First-principles data

With DFT-r2SCAN, we obtain for a neutral oxygen vacancy in TiVO₃ (space group R3c, No. 161) a change in total cell magnetization due to one vacancy of 0.00 μB.
With RPBE, we obtain for the (103) surface of LaMn2Ge2 (space group I4/mmm) an adsorption energy of atomic hydrogen at the GGA-RPBE level of 0.03 eV, an adsorption energy of atomic sulfur at the GGA-RPBE level of -1.44 eV and a RPBE adsorption energy difference E_ads(H) − E_ads(S) of 1.47 eV.
Calculations on TaBO4 (space group I41/amd) with DFT-r2SCAN yield a mode-averaged longitudinal polar-optical phonon energy of 95 meV.
Calculations on the (001) facet of potassium tungstate (space group C2/m, No. 12) with r2SCAN+rVV10 yield a surface formation energy of 0.34 J m⁻².
With r2SCAN+rVV10, we obtain for ScGaO3 (space group C2/m) a D_calc of 4.62 g/cm3, an energy relative to competing phases of 10 meV per atom and an E_coh of 6.18 eV atom⁻¹.
With DFT-HSE06, we obtain for K₁₆Na₁₆TiO₃(TeO₃)₁₅ (space group P3, No. 143) a theoretical bandgap energy of 4.29 eV.
Calculations on a neutral copper vacancy in Cu₄Se₅S (space group Pmmn, No. 59) (Cu-rich limit) with DFT-r2SCAN yield a defect formation energy of 0.87 eV.
With DFT-r2SCAN, we obtain for chalcopyrite copper aluminum diselenide a r2SCAN electronic dielectric constant of 6.96. Measurements on CuAlSe2 (I-42d) find an electronic permittivity of 6.3 (298 K, from refractive index squared).
With r2SCAN+rVV10, we obtain for the (110) facet of Nd₂Bi (space group I4/mmm, No. 139) a work function of 3.26 eV.
Calculations on Pb15ZnO16 (space group Cm) with HSE06+D3 yield a theoretical fundamental gap including spin–orbit effects of 2.91 eV, a D_calc of 9.68 g/cm3 and an energy relative to competing phases of 48 meV per atom.
Calculations on the (10-12) surface of Ti2MnFe3 (space group P63/mmc) with DFT-r2SCAN yield a surface formation energy of 2.53 J m⁻².
With DFT-r2SCAN, we obtain for Zr₇MoO₁₆ (space group P1, No. 1) an E_form of -3.49 eV atom⁻¹.
Calculations on the (112̄3) facet of Bi₃O₃S (space group R3̄, No. 148) with DFT-r2SCAN (remark: perhaps lowered by a distortion) yield a surface formation energy of 0.26 J m⁻².
With DFT-r2SCAN, we obtain for Mg7Si8O22(O2) (space group C2/m) a r2SCAN electronic dielectric constant of 2.52.
Calculations on the (111) facet of Ga₄SnS₄ (space group Pa3̄, No. 205) with DFT-r2SCAN (remark: may be polar) yield a surface formation energy of 0.72 J m⁻².
Calculations on erbium selenite (space group P1̄, No. 2) with DFT-r2SCAN yield a D_calc of 5.69 g/cm3 and an energy relative to competing phases of -172 meV per atom.
With DFT-r2SCAN, we obtain for Ti3NbGe2C2 (space group P3m1) a K_0 of 176 GPa.
With the study of a defect (r2SCAN, against HSE06's band edges), we obtain for a fluorine interstitial in bromellite (beryllium oxide) a ΔH_f of the defect at E_F = E_VBM + E_g/2 in its most favorable growth limit of 4.95 eV and an interstitial formation energy at mid-gap (elemental reference) of 2.12 eV.
With DFT-r2SCAN, we obtain for a nitrogen interstitial in NbW₅ (space group Cmmm, No. 65) (remark: sensitive to the k-mesh) a binding energy of an extra nitrogen atom to the host lattice of 0.03 eV.
Calculations on Fe₈Ir (space group R3̄, No. 148) with DFT-r2SCAN yield a magnetic moment of 2.49 μB per atom.
With DFT-r2SCAN, we obtain for CoPd₁₅Se₃₂ (space group P1̄, No. 2) a D_calc of 6.94 g/cm3, an energy relative to competing phases of 17 meV per atom and an E_coh of 3.37 eV atom⁻¹.
Calculations on CaRh₂Si (space group Pnma, No. 62) with DFT-r2SCAN yield a D_calc of 6.87 g/cm3, an energy relative to competing phases of 117 meV per atom, an E_coh of 5.16 eV atom⁻¹ and a DOS(E_F) of 0.42 per eV per atom.
Calculations on ZrSiTe (space group P4/nmm) with rev-vdW-DF2 yield an E_form of -0.83 eV atom⁻¹.
Calculations on the (201) facet of Pd₅In₃ (space group Pbam, No. 55) with DFT-r2SCAN yield an energy of hydrogen adsorption with the regularized-restored SCAN (r²SCAN) functional of -0.56 eV, an energy of sulfur adsorption with the regularized-restored SCAN (r²SCAN) functional of -1.12 eV and an E_ads(H) − E_ads(S) (r2SCAN) of 0.56 eV.
Calculations on Ca₆MoO₈ (space group Fm3̄m, No. 225) with r2SCAN+U+rVV10 yield a volume per atom of 14.0 Å³/atom.
With DFT-r2SCAN, we obtain for UIr (space group Cmcm) an rms group velocity of electrons at the Fermi energy of 2.35 10⁵ m/s, a Drude plasma frequency for E ∥ a of 3.24 eV, a plasma frequency for light polarized along b of 2.35 eV and an ω_p (E ∥ c) of 3.71 eV.
With DFT-r2SCAN, we obtain for the (101̄) facet of MoMn₃B₄ (space group Pm, No. 6) a surface formation energy of 2.78 J m⁻².
With DFT-r2SCAN, we obtain for the (20-21) surface of Hf2Ge (space group P-62m) a surface formation energy of 2.06 J m⁻².
With DFT-r2SCAN, we obtain for the (011) facet of perovskite SrIrO₃ (space group Pnma, No. 62) a work function of 3.87 eV. As measured, SrIrO3 (orthorhombic perovskite, Pnma) has a work function of 5.3 eV (film, XPS secondary electron cut-off).
Calculations on ZrSb2 (space group Pnma) with DFT-r2SCAN yield a volume per atom of 24.3 Å³/atom. When ZrSb2 (Pnnm) is measured, the volume is 24.13 Å³/atom (diffraction).
With DFT-r2SCAN, we obtain for Y₃GeN₂ (space group C2/m, No. 12) an E_form of -1.51 eV atom⁻¹.
Calculations on Ca₅Ga₆O₁₄ (space group Cmc2₁, No. 36) with DFT-r2SCAN (remark: without LO-TO splitting) yield an ω_max(Γ) of 786 cm-1.